Computed values

Ca2CuGe (Amm2), Cd_Cu defect, Cd doping level: 16.7%
functional: DFT (PBEsol)
lattice constant a: 4.305 Å
lattice constant b: 4.426 Å
lattice constant c: 10.33 Å
mean distance from the doped site to its 2 nearest neighbours: 2.710 Å
change in volume per atom: 2.187 %

PdNiGeSi (Pm), neutral V_Ni defect (site 2 of 2), 32 atoms/cell
functional: r2SCAN meta-GGA
density of states within about 0.4 eV of the Fermi level: 0.270 states/eV per atom

FeAl, (110)-oriented slab, thickness ~8 Å, Ti replacing the outermost Al atoms
functional: DFT (PBE)
net magnetic moment: 0.29 μB per atom

CaWO4 (I41/a)
functional: PET-OMat-S (machine-learned potential)
volume: 13.6 Å³ per atom
measured: volume = 13.03 Å³/atom (diffraction)

AgCu2Cl3(100) (I-4m2), slab thickness = 7.5 Å
functional: DFT (PBEsol)
ionization potential: 5.23 eV

LiVF4(110) (I41/a), slab thickness = 6.9 Å
functional: DFT (PBE)
electron affinity: 4.07 eV

ordered AlSb0.5As0.5 (Pmn21)
functional: DFT (PBEsol)
volume: 25.9 Å³ per atom

NaSi2(001) (P4132), slab thickness = 6.4 Å
functional: DFT (PBEsol)
calculated smallest direct gap: 0.205 eV

PtPdGe2 (P21/m), (010) surface, 3.6 Å film
functional: DFT-LDA
calculated band gap: 0.00 eV

GaAl2N3 (P63mc), Sn substituting for Ga, 1 in 8
functional: DFT (PBE)
calculated widest gap near the Fermi level: 2.374 eV
calculated gap between filled and empty levels: 0.000 eV
measured: GaAl2N3 (alloy, P63mc): band gap = 4.87 eV (film, optical transmittance and reflectance)

Cd2Zn3S3Se2 (R3m)
functional: DFT (PBE)
hole mass (harmonic mean over directions): 0.329 m_e

rock-salt AgCl (Fm-3m), (001) surface, 10.9 Å film
functional: PBE0@PBE
calculated smallest direct gap: 4.595 eV
measured: bulk AgCl (Fm-3m): smallest direct gap = 5.15 eV